[r²SCAN] NiMnPd₆S₈ (#10): net magnetization = 0.25 μB per atom
[PET-OMat-S (machine-learned potential)] PbRb₂Te₂ (#72): bulk modulus B = 13 GPa
[HSE06] BiTlLiK (#160): heat of formation = -0.38 eV atom⁻¹
[HSE06] Ta₂WSi₂C₅ (#160): DOS near E_F (about ±0.2 eV) = 0.285 states/eV per atom
[rev-vdW-DF2] AgHgS (Ima2): photon energy at which the absorption coefficient reaches 10 μm⁻¹ = 1.644 eV, spectral reflectance at 589 nm = 39.08 %, refractive index at 589 nm = 3.715, extinction coefficient at 589 nm = 1.471, refractive index at 193 nm = 1.310, extinction coefficient at 193 nm = 1.673
[MACE-MPA-0 (machine-learned potential)] Al₅NiFe₄ (#123) (remark: without LO-TO splitting): highest Γ-point phonon frequency = 316 cm-1
[PBEsol] SrO₆Br₂ (#15): volume = 16.1 Å³ per atom
[HSE06] inverse spinel magnesium ferrite (#74): volume = 10.4 Å³ per atom; vs measured: MgFe2O4 (P4122): volume 9.98 Å³/atom (diffraction)
[PBEsol] SrSnO3 (Imma), +1.2% uniaxial strain along [010]: strain-induced change in total energy = 1.155 meV per atom, uniaxial stress σ (positive in tension) = 2.489 GPa
[SCC-DFTB+LJ (tight binding)] C₂₀H₂₈S₄ (#2): hole effective mass (harmonic mean over directions) = 2.898 m_0
[PBEsol] AlMo₄GeC₂ (#187): volume = 13.1 Å³ per atom
[PBEsol] AlNiTi₆ (#200): heat of formation = -0.22 eV atom⁻¹
[PET-OMAD-S (machine-learned potential)] V₂NbC₂ (#166): volume = 10.9 Å³ per atom
[r²SCAN] VPd5Si (P4/mmm), on the lattice of TiPd5Si: shear sound speed (polycrystalline) = 2.770 km s⁻¹, θ_D^el = 374.8 K
[PBEsol] TiTaCa₂O₆ (#146): DOS near E_F (about ±0.2 eV) = 0.253 states/eV per atom
[r²SCAN+D3(BJ)] ordered Ti₀.₈Zr₀.₂Se₂ (#164): unit-cell edge length a = 3.592 angstrom, c = 30.19 angstrom, ρ_calc = 5.277 g cm⁻³, average distance from each atom to its closest neighbor = 2.578 angstrom, shortest Ti nearest-neighbour distance = 2.559 angstrom, maximum distance from Ti to its first-shell neighbors = 2.559 angstrom
[SevenNet-l3i5 (machine-learned potential)] fcc copper: longitudinal wave velocity of the polycrystalline aggregate = 4.833 km s⁻¹, shear sound speed (polycrystalline) = 2.121 km s⁻¹, θ_D^el = 313.2 K; vs measured: longitudinal speed of sound 4600 m/s (293 K), transverse speed of sound 2325 m/s (293 K), Debye temperature 343 K (low-temperature value)
[r²SCAN] BaHfAs2 (P63/mmc): unit-cell edge length a = 4.059 angstrom, c = 14.76 angstrom, ρ_calc = 7.344 g cm⁻³, average distance from each atom to its closest neighbor = 2.878 angstrom
[HSE06] ZnBAsO₅ (#152): calculated energy gap = 3.77 eV
[SevenNet-l3i5 (machine-learned potential)] TiY₃O (#221): longitudinal wave velocity of the polycrystalline aggregate = 5.197 km s⁻¹, shear sound speed (polycrystalline) = 2.406 km s⁻¹, θ_D^el = 292.4 K
[PET-OMat-S (machine-learned potential)] Zn₃SiGe₂C₃S₃ (#159): arithmetic mean of the Voigt and Reuss shear moduli = 71.48 GPa, Young's modulus (Voigt–Reuss–Hill average) = 176.2 GPa, Γ-point frequency of the computational cell's topmost phonon branch = 669.0 cm-1, total energy minus that of the P31m configuration in which 67% of pairs are unlike = 2.288 meV per atom, VRH Poisson's ratio = 0.233, longitudinal wave velocity of the polycrystalline aggregate = 6.688 km s⁻¹
[HSE06] HgAgPS₄ (#82), at the lattice parameters of NaHgPS₄: conduction-band effective mass = 0.25 m_0
[MS-B86bl] CoRh₂MgC (#123): DOS near E_F (about ±0.2 eV) = 0.352 states/eV per atom, spin polarisation in the vicinity of the Fermi level = -58.79 %, maximum local spin moment = 1.116 μ_B
[rVV10] C₁₄H₈S₆ (#14) (remark: doubtful: the cell isn't fully relaxed): hole effective mass (harmonic mean over directions) = 2.168 m_0
[r²SCAN] CuAg4 (Immm): volume = 16.2 Å³ per atom
[r²SCAN] ordered LaP₀.₂Sb₀.₈ (#139): unit-cell edge length a = 4.580 angstrom, c = 32.27 angstrom, ρ_calc = 5.949 g cm⁻³, average distance from each atom to its closest neighbor = 3.163 angstrom, shortest P nearest-neighbour distance = 3.036 angstrom, maximum distance from P to its first-shell neighbors = 3.239 angstrom
[r²SCAN] ordered Ta₀.₅Nb₀.₅W (#47), +3% isotropic strain within the (001) plane: volume = 17.2 Å³ per atom
[rVV10] C₁₈H₈N₄O₂ (#12), uniaxially strained by +2% along [100] (remark: doubtful): hole effective mass (harmonic mean over directions) = 1.861 m_0
[PBEsol] NiTa₇ (#139), P = 4.5 GPa: DOS near E_F (about ±0.2 eV) = 0.718 states/eV per atom
[r²SCAN] Sn₃S (#25), +3% isotropic strain within the (001) plane: strain-induced change in total energy = 15.93 meV per atom, mean in-plane stress σ_∥ (positive = tensile) = 2.935 GPa
[HSE12s] Ni₄YSi₆ (#121), at the lattice parameters of YRu₄Si₆: DOS near E_F (about ±0.4 eV) = 0.347 states/eV per atom
[AM05] Sc2Ir2Zn (Immm): DOS near E_F (about ±0.2 eV) = 0.530 states/eV per atom